Computed values

1. Bi2NiRuTi2 (space group I-42d, tetragonal): PBEsol V/N 19.0 Å3/atom
2. TiRu4Nb3 (space group I4/mmm, tetragonal): AM05 D(E) averaged from about 0.2 eV below to about 0.2 eV above E_F 0.907 states/eV per atom
3. Ba5SrTi4O14 (space group Amm2), at 3 GPa: r2SCAN-L (remark: doubtful) hole conductivity effective mass (directional harmonic mean) 1.462 m_e
4. AgNiB2F8 (space group P-3m1, trigonal): revTPSS net magnetic moment μ 0.10 Bohr magnetons per atom
5. carbon monoxide (CO) (space group Pnma, orthorhombic), at 0.5 GPa: HSE06+D3 strong optical absorption onset E_onset at 10 μm⁻¹ 7.712 eV, R(589 nm) 2.553 %, 589 nm refractive index 1.380, Im(ñ) at 589 nm 0.000, 193 nm refractive index 1.520, Im(ñ) at 193 nm 0.000 [observed: CO (P213): refractive index 1.3 (film, at 632.8 nm, 20 K, laser interferometry)]
6. ZrCrSb (space group Pnma), +1.6% uniaxial strain along [010]: r2SCAN V/N 20.0 Å3/atom
7. Zr2VTaSe8 (space group P-1, triclinic): r2SCAN calculated energy gap 0.00 eV
8. sodium octafluorotantalate (Na3TaF8) (space group C2/c, monoclinic): HSE03 calculated min. direct gap 6.839 eV